tetragonal LaYAl2O6 (I-42m), at 16 GPa by HSE06@PBE -> computed band gap 5.49 eV
rhombohedral MgSiO3 (R32) by HSE06@PBE -> computed band gap 7.10 eV; vs experiment: MgSiO3 (enstatite, Pbca): band gap 8.8 eV (300 K, normal-incidence specular reflectance)
SnSSe, sheet by GGA-PBE -> computed band gap 0.94 eV
orthorhombic La2YScO6 (Amm2) by HSE -> computed band gap 4.81 eV
trigonal InAl2N3 (P3m1), -3% [1-100] uniaxial strain by HSE06@PBE -> computed band gap 1.47 eV
trigonal ordered In0.5Ga0.5P (P3m1) by MS2 -> computed band gap 1.13 eV; vs experiment: In0.5Ga0.5P (alloy): band gap 1.99 eV (13 K, direct)
Bi2Se3, sheet by HSE06@PBE -> computed band gap 1.42 eV
cubic Y2O3 (Ia-3), lattice fixed to that of In2O3 by HSE06@PBE -> computed band gap 6.25 eV; vs experiment: unstrained Y2O3 (bixbyite, Ia-3): band gap 5.5 eV
monoclinic NaLiAl2O4 (C2/m), +1.2% [001]/[010] shear strain by revPBE -> computed band gap 5.79 eV
pyrite-type MgTe2, under biaxial strain of +3% in the (111) plane by HSE06@PBE -> computed band gap 1.78 eV
orthorhombic WMo2Si6 (C222) by PBE0 -> computed band gap 1.10 eV
tetragonal ordered Cd0.5Hg0.5Br2 (P-4m2) by PBE+D3 -> computed band gap 1.80 eV
hexagonal CrSe2 (P63/mmc) by PBE0 -> computed band gap 1.82 eV; vs experiment: CrSe2 (1H (trigonal prismatic) monolayer, P63/mmc): band gap 0.75 eV (monolayer, film, nanostructure, scanning tunneling spectroscopy)
Sc2Ge2Te5 (P-3m1), +2% biaxial strain in the (0001) plane by LDA -> computed band gap 0.69 eV
orthorhombic ordered Ta0.75Nb0.25Si (Pmmm) by GGA-PBEsol -> computed band gap 0.00 eV
CrB-type CuZr, +2% [001] uniaxial strain by vdW-DF-cx -> computed band gap 0.00 eV